Relaxed structures from a DFT study of Mo on Ti's site in Pb2ZrTiO6 (R3m)

They can include metastable forms and reference structures, such as a clean host or a free molecule. Learned potentials proposed many of the starting structures, and made any amorphous part.

A periodic cell (36 O, 12 Pb, 6 Ti and 6 Zr atoms), relaxed in DD-RSH-CAM with forces of up to 0.10 eV/Å left:
60
Lattice="5.7339 -6.621 -4.7477 -2.867 8.2762 -4.7477 5.7339 6.621 4.7477" pbc="T T T"
O 4.211 2.451 -7.641
Ti 2.868 1.652 -6.239
O 5.729 -1.657 -5.337
O 4.287 0.832 -5.336
O 2.873 3.308 -5.342
O 1.407 5.803 -5.321
O 4.298 5.801 -5.339
O 7.143 5.801 -5.328
Pb 0.001 3.331 -4.721
Pb 5.744 3.313 -4.725
Pb -2.821 8.282 -4.731
Pb 2.916 8.265 -4.729
Zr 5.717 -0.002 -3.864
Zr 2.875 4.959 -3.862
Zr 8.603 4.973 -3.864
O 4.185 -0.864 -2.876
O 7.233 -0.873 -2.892
O 5.738 1.75 -2.889
O 1.347 4.099 -2.886
O 4.389 4.086 -2.884
O 7.09 4.078 -2.884
O 2.878 6.715 -2.895
O 8.606 6.724 -2.888
O 1.512 9.037 -2.875
O 7.242 9.046 -2.878
O 4.221 9.051 -2.89
Pb 5.827 -3.33 -2.4
Pb 2.852 1.647 -2.384
Pb 8.546 1.686 -2.387
Pb 0.023 6.621 -2.389
Pb 5.725 6.657 -2.391
Ti 2.901 -1.66 -1.498
Ti 8.618 -1.648 -1.49
Ti -0.01 3.307 -1.484
Ti 5.722 3.327 -1.488
Ti 2.86 8.295 -1.489
O 2.83 0.005 -0.593
O 8.567 0 -0.585
O 1.408 2.494 -0.582
O 4.295 2.491 -0.583
O 7.151 2.494 -0.585
O 10.031 2.494 -0.579
O 5.732 4.96 -0.588
O 1.442 7.447 -0.585
O 7.179 7.446 -0.583
O 4.293 7.453 -0.589
O 2.864 9.921 -0.583
O 4.292 12.423 -0.591
Pb 2.837 4.969 0.018
Pb 8.564 4.982 0.012
Zr 2.897 1.652 0.886
Zr 8.621 1.661 0.889
Zr 5.711 6.635 0.885
O 2.816 3.407 1.863
O 8.56 3.416 1.87
O 4.207 5.726 1.867
O 7.216 5.732 1.854
O 5.737 8.379 1.864
O 4.377 10.712 1.858
Pb 5.806 3.371 2.347

A periodic cell (1 Mo, 36 O, 12 Pb, 5 Ti and 6 Zr atoms, charge -2, net moment 2 μB), relaxed in HSE06:
60
Lattice="5.7339 -6.621 -4.7477 -2.867 8.2762 -4.7477 5.7339 6.621 4.7477" pbc="T T T"
O 4.245 2.493 -7.657
Pb 2.957 4.955 -7.098
Mo 2.877 1.652 -6.347
O 5.756 -1.673 -5.321
O 4.445 0.797 -5.292
O 1.461 5.799 -5.266
O 4.302 5.846 -5.307
O 7.119 5.763 -5.301
O 2.923 3.413 -5.248
Pb 2.857 -1.584 -4.741
Pb 0.061 3.348 -4.716
Pb 5.68 3.298 -4.732
Pb 2.92 8.217 -4.738
Zr 5.737 0.007 -3.876
Zr 8.606 4.933 -3.885
Zr 2.878 4.95 -3.85
O 7.274 -0.874 -2.884
O 4.219 -0.824 -2.891
O 5.768 1.752 -2.876
O 1.345 4.114 -2.854
O 4.419 4.101 -2.851
O 7.089 4.055 -2.857
O 2.902 6.731 -2.878
O 8.616 6.658 -2.893
O 1.517 9.024 -2.856
O 4.215 9.039 -2.897
O 7.169 9.052 -2.849
Pb 2.88 1.6 -2.381
Pb 8.539 1.672 -2.409
Pb 0.036 6.604 -2.378
Pb 5.769 6.678 -2.385
Ti 2.923 -1.689 -1.539
Ti 8.636 -1.657 -1.487
Ti 0.004 3.296 -1.465
Ti 5.745 3.336 -1.485
Ti 2.88 8.28 -1.493
O 8.567 0.006 -0.6
O 2.744 0.108 -0.556
O 1.429 2.527 -0.564
O 4.311 2.484 -0.581
O 7.166 2.471 -0.595
O 10.041 2.48 -0.579
O 1.502 7.396 -0.578
O 4.303 7.436 -0.571
O 2.866 9.886 -0.565
O 5.727 4.925 -0.536
O 7.113 7.345 -0.498
O 4.187 12.396 -0.548
Pb 0.211 -0.068 -0.077
Pb 2.847 4.965 0.026
Zr 8.627 1.647 0.852
Zr 2.933 1.658 0.873
Zr 5.73 6.645 0.878
O 8.532 3.382 1.835
O 2.818 3.42 1.879
O 4.227 5.711 1.895
O 7.208 5.716 1.889
O 5.765 8.371 1.899
O 4.388 10.676 1.862
Pb 5.863 3.382 2.337

A periodic cell (1 Mo, 36 O, 12 Pb, 5 Ti and 6 Zr atoms, charge -4, net moment 2 μB), relaxed in HSE06 with forces of up to 0.11 eV/Å left:
60
Lattice="5.7339 -6.621 -4.7477 -2.867 8.2762 -4.7477 5.7339 6.621 4.7477" pbc="T T T"
O 1.626 2.49 -7.609
O 4.403 2.55 -7.427
Mo 3.018 1.735 -6.085
O 4.3 0.26 -5.388
O 2.543 3.647 -5.408
O 5.892 -1.751 -5.292
O 7.281 5.893 -5.325
O 1.469 6.014 -5.277
O 4.391 5.822 -5.23
Pb 5.367 3.103 -5.07
Pb 8.561 8.21 -4.699
Zr 5.807 -0.114 -3.891
Zr 8.468 4.909 -3.878
Zr 2.807 5.094 -3.893
Pb 3.073 1.786 -3.118
O 4.186 -0.868 -2.893
O 5.654 1.653 -2.919
O 4.238 4.031 -2.932
O 1.339 4.092 -2.887
O 8.702 6.724 -2.911
O 1.628 9.148 -2.851
O 2.902 6.754 -2.759
O 4.299 9.036 -2.84
O 7.271 -0.842 -2.746
O 7.119 4.166 -2.677
Pb 5.491 -3.328 -2.489
Pb -0.236 6.361 -2.527
Pb 8.609 1.596 -2.331
Pb 5.715 6.622 -2.272
Ti 5.672 3.265 -1.607
Ti 8.572 -1.686 -1.484
Ti 2.802 8.247 -1.469
Ti 2.848 -1.557 -1.434
Ti 0.11 3.235 -1.446
O 10.06 2.49 -0.57
O 2.96 9.973 -0.555
O 8.733 -0.015 -0.536
O 7.219 2.323 -0.505
O 5.518 5.055 -0.494
O 7.115 7.274 -0.478
O 1.414 7.543 -0.507
O 4.273 7.528 -0.509
O 4.377 12.388 -0.535
O 2.809 -0.048 -0.412
O 1.378 2.47 -0.43
O 4.365 2.512 -0.401
Pb 8.567 5.021 -0.052
Pb 5.774 0.23 -0.013
Pb 3.113 4.86 -0.042
Pb 5.62 9.966 -0.02
Zr 2.88 1.65 0.82
Zr 8.629 1.657 0.903
Zr 5.746 6.627 0.937
O 2.983 3.451 1.905
O 7.218 5.668 1.927
O 4.189 5.803 1.898
O 5.689 8.418 1.887
O 4.377 10.832 1.885
O 8.741 3.344 1.974
Pb 5.698 3.284 2.348

A periodic cell (36 O, 12 Pb, 6 Ti and 6 Zr atoms), relaxed in HSE06 with forces of up to 0.15 eV/Å left:
60
Lattice="5.7339 -6.621 -4.7477 -2.867 8.2762 -4.7477 5.7339 6.621 4.7477" pbc="T T T"
O 4.187 2.458 -7.63
Ti 2.853 1.655 -6.241
O 5.664 -1.673 -5.316
O 4.295 0.859 -5.329
O 2.814 3.302 -5.326
O 1.432 5.825 -5.327
O 4.313 5.754 -5.315
O 7.164 5.823 -5.33
Pb 2.888 -1.655 -4.751
Pb 5.71 3.328 -4.752
Zr 5.738 0.005 -3.862
Zr 2.848 4.963 -3.864
Zr 8.582 4.968 -3.864
O 7.197 -0.938 -2.87
O 4.173 -0.826 -2.882
O 5.73 1.753 -2.883
O 4.321 4.037 -2.88
O 1.297 4.117 -2.876
O 7.026 4.135 -2.874
O 2.897 6.715 -2.883
O 8.614 6.716 -2.883
O 1.464 8.991 -2.872
O 7.212 9.013 -2.873
O 4.18 9.096 -2.875
Pb 5.746 -3.298 -2.42
Pb 2.929 1.668 -2.413
Pb 8.705 1.676 -2.43
Pb 5.742 6.613 -2.422
Pb -0.004 6.692 -2.421
Ti 2.863 -1.656 -1.485
Ti 8.592 -1.651 -1.486
Ti 0.015 3.324 -1.483
Ti 5.751 3.306 -1.487
Ti 2.861 8.274 -1.487
O 2.809 -0.018 -0.579
O 8.545 -0.019 -0.565
O 4.307 2.44 -0.577
O 10.042 2.438 -0.58
O 1.421 2.511 -0.571
O 7.156 2.523 -0.565
O 5.662 4.958 -0.583
O 1.444 7.399 -0.576
O 7.175 7.412 -0.573
O 4.285 7.479 -0.575
O 2.812 9.921 -0.572
O 4.314 12.367 -0.572
Pb 0.01 0.017 -0.004
Pb 5.738 0.003 -0.003
Pb 2.876 4.976 -0.001
Pb 5.707 9.926 0.003
Zr 2.868 1.657 0.879
Zr 8.598 1.651 0.881
Zr 5.738 6.609 0.877
O 2.893 3.4 1.867
O 8.641 3.404 1.865
O 7.196 5.677 1.875
O 4.171 5.79 1.866
O 5.713 8.362 1.86
O 4.317 10.652 1.876
Pb 5.75 3.323 2.332
